Computed values

Compound; Symmetry; Method; Average volume per atom [Å3/atom]; experiment
PdCu5Al6; Cmmm; DFT-r2SCAN; 13.1; -
Yb4Rh7As6; Im-3m; DFT-r2SCAN; 17.0; volume = 16.54 Å³/atom (diffraction)
ClEuO4Sb2; P4/mmm, tetragonal; DFT-r2SCAN; 16.0; -
Au3Mg6Pd; P2_1/m, monoclinic; DFT-r2SCAN; 17.8; -
O6TaTiV2; P1, triclinic; r2SCAN+U; 11.0; -
Ga2Sn2S5; Pna21; DFT-r2SCAN; 24.2; volume = 23.33 Å³/atom (diffraction)
Ir2SnZr; P6_3/mmc, hexagonal; DFT-r2SCAN; 18.2; -
IrRhSc4; C2/c, monoclinic; DFT-r2SCAN; 20.5; -
NiO6TiW; P-31c, trigonal; r2SCAN+U; 10.8; -
K3NpSb2Se6; C2/m, monoclinic; r2SCAN+rVV10; 29.4; -
Ba3FeSe6U; R-3c, rhombohedral; r2SCAN+rVV10; 28.6; -
Ru2Sc2Zr; Cmmm, orthorhombic; DFT-r2SCAN; 19.7; -
AlIn5Sr; P4/mmm, tetragonal; DFT-r2SCAN; 26.8; -
PdPt3Zn4; I4/mmm, tetragonal; DFT-r2SCAN; 14.1; -
U2HfSe6; C2/m; r2SCAN+rVV10; 29.0; -
Co2RhSi2; P4/mbm, tetragonal; DFT-r2SCAN; 11.3; -